{"formula": "HFeSe2", "sg": "No. 2", "case": "external pressure of 6 GPa", "xc": "DFT (LDA)", "calculated band gap [eV]": 0.00}
{"formula": "LiNbO3-type MgSnO3", "case": "uniaxial [0001] strain of -1%", "xc": "DFT-PBEsol", "minimum optical phonon frequency ω_min at the Γ point (imaginary modes negative) [1/cm]": 189.0}
{"formula": "WTa2", "sg": "No. 164", "xc": "PW91", "electronic density of states near the Fermi level (within about 0.2 eV) [states/eV per atom]": 0.914}
{"formula": "ordered W0.5Mo0.5SeTe", "sg": "No. 187", "xc": "rev-vdW-DF2", "VRH shear modulus G [GPa]": 34.29, "aggregate Young's modulus Y (VRH) [GPa]": 82.25, "elastic stiffness coefficient c11 [GPa]": 157.4, "elastic stiffness coefficient c12 [GPa]": 34.69, "elastic stiffness coefficient c13 [GPa]": 11.96}
{"formula": "InAlGe", "sg": "No. 194", "case": "external pressure of 8 GPa", "xc": "DFT-PBE", "calculated band gap [eV]": 0.00}
{"formula": "Y2Mn2N3Cl3", "sg": "No. 187", "xc": "PET-OMat-S (machine-learned potential)", "VRH shear modulus G [GPa]": 19.74, "aggregate Young's modulus Y (VRH) [GPa]": 52.20, "elastic stiffness coefficient c11 [GPa]": 123.3, "elastic stiffness coefficient c12 [GPa]": 81.19, "elastic stiffness coefficient c13 [GPa]": 15.20, "elastic stiffness coefficient c33 [GPa]": 50.03}
{"formula": "K4AgAuP2", "sg": "No. 8", "xc": "optB88-vdW", "remark": "doubtful: it includes the strain energy of another functional's geometry", "formation energy [eV/atom]": -0.52}
{"formula": "ordered Ga0.5Al0.5P0.5Sb0.5", "sg": "No. 160", "xc": "rVV10", "remark": "doubtful", "electronic density of states near the Fermi level (within about 0.2 eV) [states/eV per atom]": 0.047}
{"formula": "HfMoN2", "sg": "No. 164", "case": "P-3m1 configuration, 8% heteroatomic pairs", "xc": "WC", "calculated band gap [eV]": 0.00}
{"formula": "zinc-blende GaN", "sg": "No. 216", "case": "uniaxial [111] strain of -1.5%", "xc": "DFT-PBE", "static dielectric constant": 10.9, "experiment": "unstrained GaN (zincblende, F-43m): static permittivity 9.3"}
{"formula": "NbO2", "sg": "No. 141", "xc": "DFT-PBE", "remark": "without LO-TO splitting", "highest optical phonon frequency at Γ [1/cm]": 521}
{"formula": "CaCO3", "sg": "No. 62", "case": "+0.8% equibiaxial strain in (001)", "xc": "PBE+D3", "remark": "doubtful", "hole effective mass m_h* harmonically averaged over directions [m0]": 2.696}
{"formula": "Sn3N4", "sg": "I-43d", "xc": "DFT-r2SCAN", "calculated band gap [eV]": 0.63, "experiment": "Sn3N4 (γ, spinel, Fd-3m): band gap 1.55 eV"}
{"formula": "ordered In0.75Ga0.25Se0.5S0.5", "sg": "No. 156", "case": "external pressure of 3 GPa", "xc": "DFT (LDA)", "calculated band gap [eV]": 0.48}
{"formula": "Si2CGe", "sg": "R3m", "case": "-0.8% biaxial strain in the (0001) plane", "xc": "DFT-PBE", "electronic density of states near the Fermi level (within about 0.2 eV) [states/eV per atom]": 0.221, "mean biaxial stress (tension positive) [GPa]": -0.309}
{"formula": "GaNbC2", "sg": "No. 186", "case": "under biaxial strain of +3% in the (11-20) plane, other dimensions fixed", "xc": "LAK", "hole effective mass m_h* harmonically averaged over directions [m0]": 0.747}
{"formula": "TlPbI3", "sg": "No. 221", "xc": "DFT-PBE", "bulk modulus [GPa]": 16}
{"formula": "ordered SnS0.5Se0.5", "sg": "No. 166", "xc": "optB88-vdW", "formation energy [eV/atom]": -0.61}
{"formula": "rock-salt SrO", "sg": "Fm-3m", "xc": "DFT-PBEsol", "V/N [Å3/atom]": 16.8, "experiment": "volume 17.19 Å³/atom (298 K, diffraction)"}
{"formula": "zinc-blende GaAs", "case": "-1.5% equibiaxial strain in (001)", "xc": "DFT-PBEsol", "energy relative to the unstrained structure [meV per atom]": 4.075, "mean biaxial stress (tension positive) [GPa]": -1.825}
{"formula": "beta-V2H", "sg": "No. 12", "xc": "DFT-PBEsol", "electronic density of states near the Fermi level (within about 0.2 eV) [states/eV per atom]": 0.732, "average Fermi velocity [10⁵ m/s]": 3.339}
{"formula": "Zr3W2Si3", "sg": "No. 193", "xc": "DFT-PBEsol", "a [Å]": 7.668, "lattice parameter c [Å]": 5.231, "density [g cm⁻³]": 9.047, "mean nearest-neighbour distance [Å]": 2.662}
{"formula": "alpha-cristobalite SiO2", "sg": "P41212", "case": "+2.25% shear strain between [110] and [001]", "xc": "BKS (force field)", "minimum optical phonon frequency ω_min at the Γ point (imaginary modes negative) [1/cm]": 102.2}
{"formula": "Fe2PBr", "sg": "No. 166", "xc": "DFT-PBEsol", "net magnetization [μB/atom]": 0.49}
{"formula": "PtNi2", "sg": "P21/m", "case": "spins ferromagnetic", "xc": "DFT (LDA)", "electronic density of states near the Fermi level (within about 0.2 eV) [states/eV per atom]": 1.625, "DOS spin polarization near E_F [%]": -62.55, "largest local spin magnetic moment μ_spin [μ_B]": 0.688}
{"formula": "ordered Ta0.6Nb0.4C", "sg": "No. 12", "xc": "DFT-PBE", "V/N [Å3/atom]": 11.2}
{"formula": "CuCl2", "sg": "No. 123", "xc": "PBE+D3(BJ)", "remark": "doubtful", "electronic density of states near the Fermi level (within about 0.2 eV) [states/eV per atom]": 0.561}
{"formula": "MnGaSe2Cl", "sg": "No. 10", "xc": "DFT-PBEsol", "remark": "not the ground state", "net magnetization [μB/atom]": 0.96}
{"formula": "HfSiO4", "sg": "No. 216", "xc": "GW (G0W0@PBE)", "calculated band gap [eV]": 7.03, "experiment": "HfSiO4 (amorphous): band gap 6.0 eV"}
{"formula": "CsCu2I3", "sg": "No. 63", "case": "+0.75% equibiaxial strain in (010)", "xc": "DFT-r2SCAN", "effective mass of electrons [m0]": 0.28}
{"formula": "MnSbS3", "sg": "No. 148", "case": "-0.8% equibiaxial strain in (0001)", "xc": "vdW-DF-C09", "remark": "doubtful: the gap is so narrow that the bands may be inverted", "hole effective mass m_h* harmonically averaged over directions [m0]": 1.105}
{"formula": "CoNiSi4", "sg": "No. 123", "xc": "GFN1-xTB (tight binding)", "energy relative to the ordered R-3m structure [meV per atom]": -4.108}